Ba2AgCu (R3m); PBEsol; density of states within about 0.2 eV of the Fermi level 0.678 states/eV per atom; mean Fermi velocity 3.678 10⁵ m/s; shear modulus (Hill average) 8.22 GPa; Young's modulus (Hill average) 21.42 GPa; elastic constant C11 41.92 GPa; elastic constant C12 17.07 GPa
BaCu₂Ga₂ (I4/mmm); LDA; density of states within about 0.2 eV of the Fermi level 0.504 states/eV per atom
W₂Al (I4/mmm), in the V₂Al lattice; r²SCAN; density of states within about 0.2 eV of the Fermi level 0.775 states/eV per atom; mean Fermi velocity 3.606 10⁵ m/s
Mg₂La₃Ag (P4/mmm); WC; density of states within about 0.2 eV of the Fermi level 1.097 states/eV per atom
stannite Cu2MnSnS4 (I-42m), +1.5% biaxial strain in the (110) plane, other dimensions held; PBEsol; density of states within about 0.2 eV of the Fermi level 0.153 states/eV per atom; spin polarisation near the Fermi level 26.64 %; largest spin moment on one atom 3.996 μB; energy relative to the unstrained cell 4.552 meV/atom; mean in-plane stress, positive in tension 2.411 GPa [measured: unstrained Cu2MnSnS4 (I-42m): ordered moment 4.28 μB (single crystal, for Mn, 2 K, single-crystal neutron diffraction)]
TaVPt₆ (Cmmm); HSE06; density of states within about 0.2 eV of the Fermi level 0.408 states/eV per atom; spin polarisation near the Fermi level 22.22 %; largest spin moment on one atom 1.829 μB
ScRhZn₂ (I4/mmm); r²SCAN-L; density of states within about 0.2 eV of the Fermi level 0.327 states/eV per atom; mean Fermi velocity 6.751 10⁵ m/s
LaPt (P6₃/mmc); WC; density of states within about 0.2 eV of the Fermi level 0.556 states/eV per atom; mean Fermi velocity 5.355 10⁵ m/s
Au₃AsTe₄ (I-42m); v2-sregTM; density of states within about 0.2 eV of the Fermi level 0.434 states/eV per atom
TaNi2Si3 (P-4m2); HISS; density of states within about 0.2 eV of the Fermi level 0.276 states/eV per atom
Sn₂PbSi (P3m1), at a pressure of 3 GPa; r²SCAN+SOC; density of states within about 0.2 eV of the Fermi level 0.161 states/eV per atom
TiTa₂W₃ (Cmm2); optPBE-vdW; density of states within about 0.2 eV of the Fermi level 1.020 states/eV per atom